First-principles data

(110) RhPdNiAl surface (space group F-43m), 4.2 Å film by GGA-PBEsol -> work function 4.92 eV
Rb2TcCl2Br4 (space group I4/mmm) by GGA-PBEsol -> lowest optical phonon at the zone centre (negative if imaginary) 25.71 cm⁻¹
ZnIn2Se2S2 (space group Cmm2) by v2-sregTM -> hole mass (harmonic mean over directions) 0.379 m_e
Hg2GeSiP4 (space group I-4), carbon dopant on a phosphorus site (CP), 1 in 20 by HSE06 (remark: doubtful: the k-mesh, or the interpolation on it, may be too coarse) -> computed widest gap near the Fermi level 1.417 eV
(10-10) InNiF6 surface (space group R-3), 7.3 Å film by GGA-PBEsol -> electron affinity 8.20 eV
(110) TaNbCo surface (space group Fmmm), 8.5 Å film by r²SCAN -> surface energy 2.88 J/m²
ZrTa3Nb4 (space group P4/mmm), titanium dopant on a zirconium site (TiZr), 1 in 4 by r²SCAN+SOC -> density of states within about 0.4 eV of the Fermi level 1.441 states/eV per atom
Ru2CoNi2Al3 (space group R3m) by r²SCAN -> formation energy -0.51 eV per atom
Pt4Pd3Al (space group Fmmm) by GGA-PBEsol -> computed band gap 0.00 eV
(100) BeCd3S4 surface (space group I-42m), 8.4 Å film by r²SCAN -> surface energy 1.17 J/m²
WSSe (space group Pnma) by LDA -> computed band gap 0.95 eV; vs experiment: WSSe (P3m1): optical gap 1.9 eV (film, 1 layer, 0 K, photoluminescence)
ordered Mg0.125Zn0.875O (space group R3m) by DD-r²SCANH -> computed widest gap near the Fermi level 3.470 eV, computed gap between filled and empty levels 3.470 eV
(101) Nb5Ir4Rh surface (space group P4/mmm), 5.6 Å film by r²SCAN -> computed band gap 0.00 eV
hexagonal GeSb4Te7 (space group P-3m1), aluminum dopant on an antimony site (AlSb) (site 2 of 2), 1 in 16 by MS-B86bl (remark: doubtful: it includes the strain energy of another functional's geometry) -> substitution energy -0.59 eV
Mo3PtSe3STe4 (space group Cm) by PET-MAD-S 1.6 (machine-learned potential) -> transverse speed of sound in a polycrystal 2.032 km/s, elastic Debye temperature 237.0 K
Eu2Cu3AuGe4 (space group C222) by GGA-PBEsol -> volume 17.8 Å³ per atom